Calculations on alpha-Sr₃P₂O₈ (space group R3̄m, #166) (+2% uniaxial deformation along [112̄0]) with DFT (r2SCAN) yield an average volume per atom of 13 A^3/atom. Experimentally, unstrained Sr3P2O8 (R-3m) has a volume of 12.76 Å³/atom (300 K, diffraction).
With PET-OMat-S (machine-learned potential), we obtain for Ge₃SSeTe (space group P3m1, #156) (-2.25% equibiaxial strain in (112̄0)) an average volume per atom of 24 A^3/atom.
With DFT (PBEsol), we obtain for Co3Pt2Si10 (space group C2/m) a crystal density of 6.811 g/cc, an average nearest-neighbor distance of 2.302 Å, a cell parameter a of 6.658 Å, a b-axis lattice constant of 3.843 Å, a c of 16.32 Å and an interaxial angle β in the conventional cell of 97.97 °.
Calculations on Al₃GaO₆ (space group R3, #146) with GW (G₀W₀@PBE) yield a computed direct band gap of 7.420 eV. Experiment gives Al3GaO6 (alloy, R-3c) a band gap of 7.88 eV (film, XPS energy-loss onset).